Computed values

At the Buckingham (force field) level, brookite TiO2 (Pbca) (-2% uniaxial strain along [001]) shows a mean atomic volume of 10.5 A^3/atom. As measured, unstrained TiO2 (Pbca) has a volume of 10.72 Å³/atom (diffraction). At the CHGNet 0.3.0 (machine-learned potential) level, Mn1 N1 V1 (I4_1md) (+3% [100] uniaxial strain) shows a mean atomic volume of 10.5 A^3/atom. At the PBE level, Cr3PtB2C (Cmcm) shows a mean atomic volume of 9.6 A^3/atom. At the PET-OMat-S (machine-learned potential) level, LaNiSi (I41md) shows a mean atomic volume of 20.4 A^3/atom.